Calculated properties

Q: What does r2SCAN meta-GGA give for Ti5MnSb2 (space group I4/mcm)?
A: The average volume per atom is 17.7 Å^3/atom.

Q: What does r2SCAN meta-GGA give for Pr2PdO4 (space group I4/mmm)?
A: The average volume per atom is 14.5 Å^3/atom.

Q: What does r2SCAN meta-GGA give for Si2BAs (space group I-42d)?
A: The average volume per atom is 16.2 Å^3/atom.

Q: What does HSE06 hybrid DFT give for Dion–Jacobson layered perovskite KCa2Nb3O10 (space group P21/m)?
A: The average volume per atom is 13.8 Å^3/atom.
When it is measured, the volume is 13.85 Å³/atom (diffraction).

Q: What does r2SCAN+rVV10 give for Sc3P (space group Pnma)?
A: The average volume per atom is 20.5 Å^3/atom.

Q: What does r2SCAN+rVV10 give for Li2B3O4F3 (space group P212121)?
A: The average volume per atom is 10.5 Å^3/atom.

Task: estimate the r2SCAN meta-GGA result for Nd3Cu4Sn2Ge2 (space group Immm).
Answer: average volume per atom 20.2 Å^3/atom

Task: estimate the HSE06 hybrid DFT result for AgZnGaSe3 (space group Cm).
Answer: average volume per atom 24.5 Å^3/atom

Task: estimate the r2SCAN+rVV10 result for Li2Sr2Zn (space group C2/c).
Answer: average volume per atom 30.6 Å^3/atom

Task: estimate the HSEsol result for Ag2TeO3 (space group P21/c).
Answer: average volume per atom 15.0 Å^3/atom
Measurements on it find a volume of 15.13 Å³/atom (diffraction).

Task: estimate the r2SCAN meta-GGA result for chalcopyrite NaPN2.
Answer: average volume per atom 10.7 Å^3/atom
In experiments on NaPN2 (I-42d), the volume is 10.78 Å³/atom (diffraction).

Task: estimate the r2SCAN meta-GGA result for antiperovskite Yb3PbO.
Answer: average volume per atom 22.0 Å^3/atom
As measured, it has a volume of 22.94 Å³/atom (diffraction).

Q: What does r2SCAN+D4 give for Ta2Mo2O11 (space group R-3m)?
A: The average volume per atom is 15.4 Å^3/atom.

Q: What does r2SCAN meta-GGA give for ordered Mg0.5Zn0.5O (space group P3m1)?
A: The average volume per atom is 11.8 Å^3/atom.

Q: What does r2SCAN+rVV10 give for PdSO4 (space group C2/c)?
A: The average volume per atom is 12.8 Å^3/atom.

Q: What does r2SCAN meta-GGA give for BaZrTeO6 (space group P-31c)?
A: The average volume per atom is 16.2 Å^3/atom.

Q: What does HSE06 hybrid DFT give for YBi(PO4)2 (space group I-4m2)?
A: The average volume per atom is 12.5 Å^3/atom.

Q: What does r2SCAN meta-GGA give for Sc3RuB7 (space group Cmcm)?
A: The average volume per atom is 10.2 Å^3/atom.

Task: estimate the r2SCAN meta-GGA result for Sr7Pd5 (space group C2/m).
Answer: average volume per atom 32.2 Å^3/atom

Task: estimate the r2SCAN+U result for Sr3Co2O6 (space group C2/c).
Answer: average volume per atom 12.6 Å^3/atom

Q: What does r2SCAN meta-GGA give for L12 MnPd3 (space group Pm-3m)?
A: The average volume per atom is 14.8 Å^3/atom.
When MnPd3 (I4/mmm) is measured, the volume is 14.83 Å³/atom (diffraction).

Q: What does r2SCAN meta-GGA give for MgV4S8 (space group F-43m)?
A: The average volume per atom is 18.5 Å^3/atom.

Task: estimate the r2SCAN+rVV10 result for GaGe2Bi (space group I-42d).
Answer: average volume per atom 27.1 Å^3/atom

Q: What does r2SCAN+rVV10 give for Sc3GaC (space group Pm-3m)?
A: The average volume per atom is 17.7 Å^3/atom.

Q: What does r2SCAN meta-GGA give for SrLu2O4 (space group Pnma)?
A: The average volume per atom is 13.9 Å^3/atom.

Task: estimate the r2SCAN meta-GGA result for Sc2FeAl4Si2 (space group I4/mmm).
Answer: average volume per atom 16.6 Å^3/atom

Q: What does r2SCAN meta-GGA give for LuPdIn (space group P-62m)?
A: The average volume per atom is 20.7 Å^3/atom.

Q: What does r2SCAN meta-GGA give for RuAl2 (space group I4/mmm)?
A: The average volume per atom is 13.7 Å^3/atom.

Task: estimate the r2SCAN+rVV10 result for Li2GeF6 (space group P321).
Answer: average volume per atom 10.0 Å^3/atom
Measurements on Li2GeF6 (P321) find a volume of 10.48 Å³/atom (diffraction).

Q: What does r2SCAN+rVV10 give for RaMgF4 (space group Cmcm)?
A: The average volume per atom is 14.6 Å^3/atom.

Q: What does rev-vdW-DF2 give for Dy2(CN2)3 (space group C2/m)?
A: The average volume per atom is 12.6 Å^3/atom.

Q: What does r2SCANh give for La2ZnO4 (space group Pnma)?
A: The average volume per atom is 17.2 Å^3/atom.